Computed values

Compound	Space group	System	Method	Remark	Result	measured
MnFePt2	Pmmm	-	GGA-PBEsol	-	mean atomic volume 13.6 A^3/atom	-
Cs₂PbSnBr₆	P4/mmm	P4/mmm order with 33% unlike pairs	AM05	doubtful: it includes the strain energy of another functional's geometry	ΔE relative to the Fm-3m configuration 0.498 meV/atom	-
Li8S3O	Pm-3m	+2.25% biaxial strain in the (001) plane	PET-OMAD-S (machine-learned potential)	-	mean atomic volume 13.6 A^3/atom	-
YGaAl₂N₄	P3m1	-1% uniaxial strain along [0001]	GLLB-SC	-	calculated minimum direct energy gap 4.018 eV	-
TiCuAl₂	Imm2	+4.5% uniaxial strain along [010]	SevenNet-0 (machine-learned potential)	-	strain energy E_s 3.908 meV/atom; uniaxial normal stress (compression negative) 1.939 GPa	-
AgAlSSe	R3m	+1.5% biaxial strain in the (0001) plane	revPBE+D3(BJ)	without LO-TO splitting	highest phonon wavenumber at q = 0 (without LO–TO splitting) 547 cm-1	-
Ni6BSi2	P-62m	-	GGA-PBEsol	-	unit cell dimension a 6.076 angstrom; lattice parameter c 2.807 angstrom; density ρ 7.758 g/cm3; ⟨d_NN⟩ 2.212 angstrom	a = 6.105, c = 2.875 Å (Fe2P type (C22))
Ga₂AsBi	P-4m2	at 2 GPa	r²SCAN	-	dilatation ΔV/V -3.373 %	-
Ni₂PBr	R3m	-	GGA-PBE	-	density ρ 5.140 g/cm3; ⟨d_NN⟩ 2.207 angstrom; unit cell dimension a 3.602 angstrom; lattice parameter c 19.69 angstrom; average distance from the Ni site to its first coordination shell 2.243 angstrom	-
CaZrO₃	Pm-3m	on the lattice of CaTiO3	HSE	-	calculated E_gap 5.24 eV	-
pyrochlore Yb₂Ti₂O₇	-	-	GGA-PBEsol	doubtful; 4f levels left out	calculated E_gap 2.60 eV	-
AuScTe2	P-6m2	at 2 GPa	GGA-PBE	-	DOS near E_F (about ±0.4 eV) 0.420 states/eV per atom	-
AgAl	P6₃/mmc	on the lattice of CoAl	GGA-PBEsol	-	⟨d_NN⟩ 2.461 angstrom; average distance from the Ag site to its 12 nearest neighbors 2.571 angstrom	-
PbTiCl₆	R3	-	PBE+D3(BJ)	-	calculated minimum direct energy gap 2.029 eV	-
AuCu3-type LaSn₃	-	-	r²SCAN	-	calculated E_gap 0.00 eV	band gap 0 eV (a metal, no gap)
MgCd2ZnSe4	Imm2	-	PET-OMat-S (machine-learned potential)	-	ΔE_f -0.79 eV per atom	-
MgY2Te4	P-6m2	-	GGA-PBE	-	density ρ 4.144 g/cm3; ⟨d_NN⟩ 2.883 angstrom; unit cell dimension a 5.222 angstrom; lattice parameter c 12.09 angstrom; average distance from the Te site to its first coordination shell 3.008 angstrom	-
InGaO₃	R32	-	HSE06@PBE	-	calculated E_gap 2.87 eV	InGaO3 (β-Ga2O3 type, C2/m): band gap 3.3 eV (approximate)
Ti₃GeO₈	P4/mmm	-	r²SCAN	-	ΔE_f -2.54 eV per atom	-
HfS₂	I4₁/amd	-	GGA-PBE	without LO-TO splitting	highest phonon wavenumber at q = 0 (without LO–TO splitting) 330 cm-1	HfS2 (P-3m1): highest zone-centre phonon 338 cm⁻¹ (Raman at room temperature)
Sr2ZrTiO6	I4/m	-	GGA-PBEsol	doubtful	harmonic mean of the directional hole effective masses 1.967 m0	-
Sr2PbZrO6	P4/mmm	-	MACE-MPA-0+D3(BJ) (machine-learned potential)	-	mean atomic volume 15.0 A^3/atom	-
CuPt-ordered GaAlAs2	R3m	+2.4% uniaxial strain along [0001]	GGA-PBEsol	-	strain energy E_s 5.049 meV/atom; uniaxial normal stress (compression negative) 2.960 GPa	-
ZrSi₄GeN₈	I-4	+0.8% biaxial strain in the (001) plane	GGA-PBE	doubtful	harmonic mean of the directional hole effective masses 2.317 m0	-
KFeTe₂	C2/c	+3% biaxial strain in the (010) plane, other dimensions held	HSE	-	calculated minimum direct energy gap 1.547 eV; highest spin magnetic moment among all atomic sites 3.615 μ_B	-
TaVSe₅	I4mm	at 4 GPa	GGA-PBE	-	DOS near E_F (about ±0.2 eV) 0.631 states/eV per atom	-
LaIr₃	R-3m	-1.6% biaxial strain in the (0001) plane	optB88-vdW	doubtful: the average over energy may be far from the value at the Fermi level itself, and can even change the other way	DOS near E_F (about ±0.4 eV) 0.848 states/eV per atom	-
ordered In₀.₇₅Ga₀.₂₅As	R3m	-0.8% biaxial strain in the (0001) plane	GGA-PBEsol	-	mean atomic volume 26.5 A^3/atom	-
Ge5Si11	Pm	+1% biaxial strain in the (010) plane	r²SCAN	-	mean atomic volume 21.2 A^3/atom	-
CaTiO₃	Amm2	-	GLLB-SC	-	harmonic mean of the directional hole effective masses 1.419 m0	-
ordered WS₁.₅Se₀.₅	-	two-dimensional crystal	HSE	-	calculated E_gap 2.46 eV	-
Al4B4P5As3	P3m1	-	MACE-MPA-0 (machine-learned potential)	-	C44 36.08 GPa; ν_VRH 0.318; Vickers hardness (empirical model) 6.024 GPa; polycrystalline P-wave velocity 6.777 km s⁻¹; polycrystalline shear wave velocity 3.501 km s⁻¹; elastic Debye temperature θ_D 454.5 K	-